[r²SCAN+rVV10] NiScThN3 (space group #44): formation energy = -1.39 eV per atom
[B3LYP] KVO2(OH)2 (space group Fdd2): theoretical least direct gap = 5.77 eV, density = 2.26 g/cm³
[VASP (PBEsol)] 4H-SiC, doped with 10^20.1 cm⁻³ Al, grown at 2100 °C with anion share 1: log10 of the holes per cm³ = 19.57, log10 of the compensating charge per cm³ = 15.9, supersaturation = -0.520 eV
[DFT (r2SCAN)] LaCoO3 (space group #167): formation energy = -2.54 eV per atom [lab value: formation enthalpy = -1232 kJ/mol (powder, 298.15 K, acid solution calorimetry)]